Within HSE06@PBE, alpha-sodium alanate (-1.5% biaxial strain in the (001) plane) is found to have a calculated smallest direct gap of 5.913 eV.

spinel CdAl2O4 [Fd-3m] was studied in DFT (PBE), where its calculated smallest direct gap equals 2.674 eV.

GaAl₂As₃ [I-4m2] (+1% biaxial strain in the (001) plane) was studied in GW (G0W0 from PBE), where its calculated smallest direct gap equals 1.737 eV.

Measurements on GeO2 (rutile, P42/mnm) find a band gap of 4.68 eV (10 K, optical absorption). Within HSE06@PBE, α-PbO2-type germanium dioxide is found to have a calculated smallest direct gap of 3.127 eV.

CdZn2SeTe2 [Cm] (+1.2% biaxial strain in the (010) plane) was studied in PBE0@PBE, where its calculated smallest direct gap equals 2.035 eV.

AlBN2 [P3m1] (+4.5% biaxial strain in the (0001) plane) was studied in GW (G0W0 from LDA), where its calculated smallest direct gap equals 5.803 eV.

Experimentally, NaF (Fm-3m) has a band gap of 11.5 eV. rock-salt sodium fluoride [Fm-3m] was studied in hybrid DFT (HSE06), where its calculated smallest direct gap equals 8.682 eV.

Li₂TaVO₆ [R3] (+3% uniaxial strain along [0001], other dimensions held) was studied in DFT (PBE), where its calculated smallest direct gap equals 2.554 eV.